formula; symmetry; system; theory; calculated bandgap [eV]; lab value
Sc₂Rh₄TlAl; P4/mmm; -; r²SCAN; 0.00; -
Zn₆NSbBi₂; Fm3̄m; -; r²SCAN; 0.00; -
LaNi₂AsN; Cmcm; applied [001]–[010] shear of +1.5%; LDA (VWN); 0.00; unstrained LaNi2AsN (Cmcm): band gap 0 eV (metallic, no gap)
ordered In₀.₅Al₀.₅As; P3m1; in the unit cell of InAlP₂; PBEsol; 0.86; -
Zr₂TiV₆Mn₃; Immm; -; HSEsol; 0.00; -
PbMgSn₃Se₂Te₃; Amm2; biaxial ε_∥ = -0.5%, (001) plane; PBEsol; 0.00; -
Co₃Pt₂Ni; P3m1; in the unit cell of Ru₃Pt₂Ni; r²SCAN; 0.00; -
CsGaSe₃; Cc; applied [100]–[010] shear of +3%; HSE06; 2.84; CsGaSe3 (P21/c): optical gap 2.17 eV (at an unstated temperature, by diffuse reflectance, on a powder)
2H-WS2; P63/mmc; +3.6% shear strain between [1-100] and [0001]; DD-r2SCANH; 1.65; unstrained WS2 (2H, P63/mmc): band gap 1.35 eV (single crystal, 300 K, indirect, optical absorption)
HfZr₂CrC₄; C2/m; -; HSE06; 0.00; -
Ge2SnSi3C6; P1; -; HSEsol; 0.88; -
ordered GeSe₀.₅Te₀.₅; R3m; R3m ordering, 55% unlike pairs; TPSS; 0.00; -
MgPd₂Ag; P4/mmm; -; r2SCAN+D3(BJ); 0.00; -
MnFe₃Si₄; R3; -; PBEsol+DMFT; 0.00; -
C13H6F3I2N; P212121; at 2 GPa; B1WC; 3.01; -
Lu3SbO3; C2/m; on the lattice of Gd3SbO3; HSE06; 0.67; -
Ba₂FeH₆; Fm3̄m; -; HSE06; 3.45; -
MgZn₆Te₇; R3m; -; B1WC; 2.12; -
ZrTa2Se4Te2; P3m1; -; r2SCAN-L; 0.00; -
Ge3Si6C; R3m; +2% biaxial strain in the (0001) plane; r²SCAN; 0.00; -
CrF₆ (chromium(VI) fluoride); R3̄; -; r2SCANh; 2.71; -
LaY2O4I; P4/mmm; -; GW (G₀W₀@r2SCAN); 3.21; -
LaZnHfAs₃; P2₁/m; +2.4% [001] uniaxial strain; HSE06; 0.00; -
VGe2; Pnma; -; HSE06; 0.00; -